Calculated properties

crystal & symmetry & system & experimental value & theory & remark & result \\
\hline
GeSiCSn & Pmm2, #25 & (100) surface plane, 16.2 Å thin film & - & DFT-HSE06 & - & work function 4.79 eV \\
MoTe$_2$ & P-6m2, #187 & isolated sheet, 4 monolayers & MoTe2 (P63/mmc): electron affinity 4.14 eV (film, 5.6 nm, UPS valence edge combined with the Tauc gap) & HSE12 & - & electron affinity 3.65 eV \\
Ti$_3$IrCo$_2$ & P-3m1, #164 & (10-10) surface plane, 11.0 Å thin film & - & DFT-r2SCAN & doubtful & work function 3.91 eV \\
VPd2NiGe2 & P-4m2 & (001) surface, 6.6 Å film & - & DFT-r2SCAN & doubtful: it includes the strain energy of another functional's geometry & surface energy 0.85 J/m2 \\
CaRhSiN & P4/nmm, #129 & neutral N-on-Si antisite defect (N$_{Si}$), 32-atom simulation cell & - & DFT-HSE06 & - & density of states within about 0.4 eV of the Fermi level 0.116 states/eV per atom \\
LiLa$_2$FeO$_6$ & R-3, #148 & Cd-for-Li substitution (Cd$_{Li}$), 1/4 substitution & - & SCAN+rVV10 & not the ground state & net spin moment of the cell 11 μB; largest spin moment on one atom 2.347 μB \\
BeHgS2 & I-42d & (110) surface, 7.7 Å film & - & DFT-r2SCAN & - & electron affinity 3.94 eV \\
YScCr$_2$O$_8$ & I-4m2, #119 & (100) surface plane, 10.4 Å thin film & - & DFT-r2SCAN & - & mean distance to the nearest neighbour 1.758 Å; distance between the film's outermost nuclei 9.991 Å; shortest distance between two atoms 1.592 Å \\
ilmenite-type CaSnO$_3$ & - & Pt-for-Ca substitution (Pt$_{Ca}$), 1/6 substitution & - & DFT-r2SCAN & - & net spin moment of the cell 2 μB; largest spin moment on one atom 1.325 μB \\
KBr$_3$ & R-3m, #166 & (11-20) surface plane, 10.6 Å thin film & - & PET-MAD-S 1.6+D3(BJ) (machine-learned potential) & - & surface energy 0.13 J/m2 \\
ordered SrAl$_{0.25}$In$_{0.75}$ & Pm, #6 & - & - & WC & doubtful: the cell and its end members may not have kept one structure & energy of mixing from SrAl and SrIn in the R-3m structure 17.24 meV/atom \\
cation-ordered rock-salt Li$_3$NbO$_4$ & - & Au-for-Nb substitution (Au$_{Nb}$), 1/4 substitution & - & DFT-HSE06 & - & substitution energy 11.69 eV \\
Nb4CoAs & P4/mcc & (101) surface, 3.9 Å film & - & PBEsol+DMFT & - & largest lasting moment of a d shell in the paramagnet 0.226 μB; largest instantaneous moment of a d shell 1.766 μB; mass enhancement of the quasiparticles 1.205 \\
ordered CdSe$_{0.5}$Te$_{0.5}$ & Pm, #6 & neutral Cu interstitial (Cu$_{i}$), 24-atom cell, chemical potentials of the pure elements & - & MACE-MPA-0 (machine-learned potential) & - & formation energy 1.20 eV \\
rock-salt NiO & - & - & ordered moment 1.8 μB (rock salt, for Ni, approximate) & vdW-DF2 & not the ground state & density of states within about 0.4 eV of the Fermi level 0.465 states/eV per atom; largest spin moment on one atom 1.484 μB \\
ordered Sn$_{1.5}$Si$_{1.5}$N$_4$ & P-6, #174 & Bi-for-Si substitution (Bi$_{Si}$), 1/6 substitution & - & PBEsol+D3 & doubtful & net spin moment of the cell 0.312 μB; largest spin moment on one atom 0.041 μB \\
RhCo$_2$Ni$_3$Al$_6$ & Amm2, #38 & Ga-for-Co substitution (Ga$_{Co}$) (site 2 of 2), 1/4 substitution & - & r²SCAN+rVV10 & - & substitution energy 1.39 eV \\
SrNi$_{10}$Au$_2$B$_6$ & P1, #1 & short dopant–dopant distance & - & PET-OMAD-S (machine-learned potential) & - & interaction energy of the pair (negative for attraction) 0.037 eV \\
TiV$_2$Ir & Ama2, #40 & (110) surface plane, 9.8 Å thin film & - & MS0 & - & work function 4.05 eV \\
Nb$_8$V$_2$Mo & C2/m, #12 & (001) surface plane, 10.6 Å thin film & - & DFT-PBEsol & - & work function 3.91 eV \\
Mg4ZnIn5 & P4/mmm & (110) surface, 8.9 Å film & - & DFT (LDA) & - & work function 4.22 eV \\
Sn$_2$TiO$_4$ & P4$_2$/mbc, #135 & Au-for-Sn substitution (Au$_{Sn}$), 1/8 substitution & Sn2TiO4 (P42/mbc): optical gap 1.5 eV (roughly, the onset of the photovoltage, at an unstated temperature, by surface photovoltage spectroscopy, on a powder) & DFT-HSE06 & - & calculated widest gap near the Fermi level 1.586 eV; calculated gap between filled and empty levels 0.000 eV \\
Zr$_2$Ni$_4$ZnAl & P-3m1, #164 & (10-10) surface plane, 14.1 Å thin film & - & DFT-HSE06 & - & calculated band gap 0.00 eV \\
Hf$_5$CN$_4$ & C2/m, #12 & (110) surface plane, 6.0 Å thin film & - & DFT-PBEsol & - & density of states within about 0.2 eV of the Fermi level 0.356 states/eV per atom \\